Computed values

Task: estimate the r2SCAN result for Ca4Bi2O in I4/mmm (+1% uniaxial strain along [100]).
Answer: volume 26.7 Å³/atom

Q: What does PBEsol give for tetragonal FeRb2Br5 in No. 107 (remark: not the ground state)?
A: The volume is 35.0 Å³/atom.

Task: estimate the PET-OMat-S+D3(BJ) (machine-learned potential) result for rhombohedral PdSrCl6 in No. 166.
Answer: volume 24.9 Å³/atom

Q: What does r2SCAN give for rhombohedral TlGaF6 in No. 148?
A: The volume is 13.3 Å³/atom.

Task: estimate the PET-OMat-S (machine-learned potential) result for monoclinic ZrMg2GeN4 in No. 10.
Answer: volume 10.8 Å³/atom

Q: What does PBEsol give for hexagonal AlCr2Zr2C3 in No. 194?
A: The volume is 12.3 Å³/atom.

Q: What does WC give for trigonal V2SnBaO8 in No. 164?
A: The volume is 16.3 Å³/atom.

Task: estimate the PBEsol result for rhombohedral Sn4AuPt2 in No. 166 (biaxially strained by +2% in the (0001) plane).
Answer: volume 22.3 Å³/atom

Q: What does PET-OMat-S (machine-learned potential) give for SrNiPdSi in R3m?
A: The volume is 20.1 Å³/atom.

Q: What does PBEsol give for WC-type RuB (under 4.5 GPa)?
A: The volume is 9.8 Å³/atom.

Q: What does r2SCAN give for Cu4Al5 in P-1?
A: The volume is 13.5 Å³/atom.

Task: estimate the PBEsol result for monoclinic Y3LaSi4 in No. 8 (ordered Cm structure with 44% unlike-atom pairs).
Answer: volume 22.0 Å³/atom

Q: What does HSE06 give for monoclinic Nb7V3 in No. 12?
A: The volume is 16.5 Å³/atom.

Task: estimate the PET-OMAD-S (machine-learned potential) result for MgS in P3m1.
Answer: volume 22.5 Å³/atom
Experimentally, MgS (Fm-3m) has a volume of 17.61 Å³/atom (diffraction).

Task: estimate the r2SCAN+rVV10 result for tetragonal Ni2BeSi in No. 123.
Answer: volume 9.8 Å³/atom

Task: estimate the HSE12s result for trigonal NiIr2 in No. 164 (biaxially strained by -0.75% in the (11-20) plane).
Answer: volume 12.8 Å³/atom

Q: What does PET-OMAD-S (machine-learned potential) give for tetragonal Sr2CaPBi in No. 123?
A: The volume is 34.9 Å³/atom.

Task: estimate the PET-OMat-S (machine-learned potential) result for NiAs-type MgSe in P63/mmc.
Answer: volume 21.0 Å³/atom

Q: What does AM05 give for trigonal Sn3SeTe2 in No. 164 (+1% [0001] uniaxial strain)?
A: The volume is 30.2 Å³/atom.

Task: estimate the CHGNet 0.3.0 (machine-learned potential) result for orthorhombic Pd3Cu5Co in No. 44 (under 10 GPa).
Answer: volume 12.3 Å³/atom

Q: What does LDA give for cubic Ga4Mn in No. 229 (biaxially strained by +2% in the (110) plane) (remark: not the ground state)?
A: The volume is 16.7 Å³/atom.

Q: What does r2SCAN+SOC give for BaRh3Zn2 in P6/mmm (-3.6% biaxial strain in the (0001) plane)?
A: The volume is 17.3 Å³/atom.

Q: What does HSE06 give for hexagonal CaSb in No. 194?
A: The volume is 32.6 Å³/atom.

Task: estimate the PBEsol result for tetragonal Cu2BaP2 in No. 139.
Answer: volume 18.6 Å³/atom